Computed values

DFT (r2SCAN) run on LuPtAu2 (Pmmn, orthorhombic) finished: average volume per atom = 18.2 Å³ per atom
DFT (r2SCAN) run on Na2CuP (Cmcm, orthorhombic) finished: density = 3.02 g/cm3, energy above the convex hull of competing phases = -38 meV/atom, cohesive energy (E_coh) = 2.84 eV/atom
Boltzmann equation in r2SCAN+rVV10, with Ag's mass set to 63.5 run on AgAlSiSe4 (I-4), temperature: 300, mass of: Ag, mass: 63.5 finished: off-diagonal share of the phonon thermal conductivity at 300 K from r2SCAN Boltzmann transport with one atomic species assigned a different mass = 4.18 %, r2SCAN BTE 4ph share of heat-carrying phonon scattering at T = 300 K with mass substitution on one element = 13.8 %, κ-weighted median phonon MFP at 300 K with mass substitution on one element (Boltzmann transport, r2SCAN meta-GGA) = 50.0 nm, κL along a at 300 K (BTE, r2SCAN, one element's mass modified) = 2.20 W/m·K, κL along b at 300 K (r2SCAN, phonon BTE, modified mass for one element) = 2.20 W/m·K, c-axis lattice thermal conductivity at 300 K from the Boltzmann transport equation in r2SCAN with the atomic mass of one element altered = 2.34 W/m·K
isotropic Eliashberg theory in r2SCAN run on BaAg4Ge2 (Cmmm) finished: isotropic Migdal–Eliashberg critical temperature = 1.3 K
DFT (r2SCAN) run on Th3B2C3 (P2/m, monoclinic) finished: G = 82 GPa, tensile modulus = 201 GPa
DFT (r2SCAN) run on Y2Co3Al9 (Cmcm, orthorhombic) finished: average volume per atom = 15.5 Å³ per atom [measured: volume = 15.83 Å³/atom (diffraction)]
r2SCAN+rVV10 run on BiTh3Te2 (P4/mmm) finished: heat of formation = -1.09 eV/atom
DFT (r2SCAN) run on CaCu3Zn2 (P6/mmm, hexagonal) finished: average volume per atom = 15.6 Å³ per atom
DFT (PBEsol) run on VCo2Ni (R-3m, rhombohedral) finished: density = 8.95 g/cm3, energy above the convex hull of competing phases = -4 meV/atom, DOS at EF = 0.75 per eV per atom
Boltzmann equation in r2SCAN run on ZrSnO4 (Cmmm, orthorhombic) finished: relative coherence contribution to the lattice thermal conductivity at 300 K (BTE, r2SCAN) = 1.23 %, ratio of maximum to minimum directional lattice thermal conductivity at 300 K from the Boltzmann transport equation with the r2SCAN functional = 1.62, lattice contribution to the thermal conductivity along the least conducting axis at 300 K, calculated by solving the BTE with the r²SCAN functional = 24.21 W/m·K, mean fractional phonon linewidth at T = 300 K from r²SCAN Boltzmann transport calculations = 1.27 %, r2SCAN BTE lattice thermal conductivity at 300 K, averaged over x, y and z = 29.75 W/m·K, isotropically averaged lattice contribution to the thermal conductivity for a crystallite size of 20 nm at 300 K (DFT, r2SCAN) = 9.47 W/m·K
r2SCAN+rVV10 run on Sc2OI3 (C2/m), (201) surface finished: specific surface energy = 0.14 J m-2
the Bethe-Salpeter equation for an X-ray absorption spectrum (on r2SCAN's bands) run on La2O2Te (I4/mmm) finished: X-ray absorption cross section at the first maximum of the oxygen K edge from the Bethe–Salpeter equation = 1.72 Mb